Calculated properties

Pd2PtSn3 in #194; DFT-r2SCAN; volume per atom 20.2 A^3/atom
LuBN2 in R-3m; r2SCAN+rVV10; volume per atom 13.1 A^3/atom
La2TbAl6 in #12; DFT-r2SCAN; volume per atom 23.2 A^3/atom
Y2ThPd in #62; DFT-r2SCAN; volume per atom 28.6 A^3/atom
CuAlSiSe4 in I-4; HSE06+D3; volume per atom 22.1 A^3/atom
IrTe2 in P-3m1; DFT-r2SCAN; volume per atom 25.1 A^3/atom; vs experiment: IrTe2 (C2): volume 23.77 Å³/atom (100 K, diffraction)
Cs2Pt3Tl5 in #191; DFT-r2SCAN; volume per atom 41.9 A^3/atom
Ba3Sc2O5S in #123; DFT-r2SCAN; volume per atom 17.9 A^3/atom
Ir3In3B in P-62m; DFT-r2SCAN; volume per atom 16.8 A^3/atom
Ba2MnO3 in #15; r2SCAN+U; volume per atom 17.8 A^3/atom; vs experiment: Ba2MnO3 (Cc): volume 17.88 Å³/atom (diffraction)
CsPt in #63; DFT-PBE; volume per atom 38.0 A^3/atom
fluorite-type barium fluoride; DFT-r2SCAN; volume per atom 19.8 A^3/atom; vs experiment: volume 19.86 Å³/atom (diffraction)
LuRh2B2C in #139; DFT-r2SCAN; volume per atom 12.0 A^3/atom
La2MgSnO6 in #148; DFT-r2SCAN; volume per atom 12.9 A^3/atom
SrCo2Al9 in #191; DFT-r2SCAN; volume per atom 17.3 A^3/atom
Na2PbCl4 in Pbam; r2SCAN+rVV10; volume per atom 25.9 A^3/atom
AcGaSi in #187; DFT-r2SCAN; volume per atom 24.4 A^3/atom
FeB-type LaCu; DFT-r2SCAN; volume per atom 24.6 A^3/atom
TbNi4Si in #65; DFT-r2SCAN; volume per atom 13.3 A^3/atom
Ga2SnO4Cl2 in #12; r2SCAN+rVV10; volume per atom 17.1 A^3/atom
PrPt4B in #191; DFT-r2SCAN; volume per atom 16.6 A^3/atom
beta-PrZnPO in R-3m; DFT-r2SCAN; volume per atom 18.1 A^3/atom
SrAlH4Cl in P-1; DFT-r2SCAN; volume per atom 18.7 A^3/atom
NbTc2As in #225; DFT-r2SCAN; volume per atom 14.9 A^3/atom